Calculated properties

LuCo2Ge2 (space group No. 139) was studied in HISS, where its average volume per atom equals 14.8 A^3/atom. SnGe5Si2 (space group No. 160) was studied in r2SCAN+SOC, where its average volume per atom equals 23.5 A^3/atom. Within r2SCAN+D3(BJ)-ATM, Pd5SnSe2 (space group I4/mmm) (+1.5% biaxial strain in the (001) plane) is found to have an average volume per atom of 18.3 A^3/atom. SnGe (space group No. 156) (-0.75% isotropic strain within the (11-20) plane) was studied in DFT-PBEsol, where its average volume per atom equals 28.3 A^3/atom. Within HSE06+D3(BJ), In3Te4 (space group No. 166) (+1% isotropic strain within the (0001) plane) is found to have an average volume per atom of 29.3 A^3/atom. HfAlSi (space group No. 43) was studied in DFT-r2SCAN, where its average volume per atom equals 17.2 A^3/atom. Within OFR2, Zr2CoAl8 (space group P4/mmm) is found to have an average volume per atom of 16.2 A^3/atom. NiAs-type TiAs was studied in rMS-RPBEl, where its average volume per atom equals 17.6 A^3/atom. tetragonal WO3 (space group No. 130) (-1% isotropic strain within the (001) plane) was studied in DFT-PBEsol, where its average volume per atom equals 13.3 A^3/atom. As measured, unstrained WO3 (P4/ncc) has a volume of 13.74 Å³/atom (diffraction). GeO2 (space group Ima2) was studied in CAM-B3LYP, where its average volume per atom equals 20.1 A^3/atom. In experiments on GeO2 (P42/mnm), the volume is 9.21 Å³/atom (diffraction). Within PET-MAD-S 1.6+D3(BJ) (machine-learned potential), NaCu2PSe4 (space group No. 121) is found to have an average volume per atom of 21.8 A^3/atom. Within PET-MAD-S 1.6 (machine-learned potential), K2AuBr3Cl (space group No. 38) is found to have an average volume per atom of 32.8 A^3/atom. Within SevenNet-0 (machine-learned potential), SrLuAgSe3 (space group Cmcm) is found to have an average volume per atom of 25.4 A^3/atom. Within DFT-PBEsol, OsBiSb (space group No. 31) is found to have an average volume per atom of 22.5 A^3/atom. Within HISS, In3BP4 (space group No. 160) is found to have an average volume per atom of 21.8 A^3/atom. Cs3AgTe (space group No. 176) was studied in DFT (LDA), where its average volume per atom equals 43.5 A^3/atom.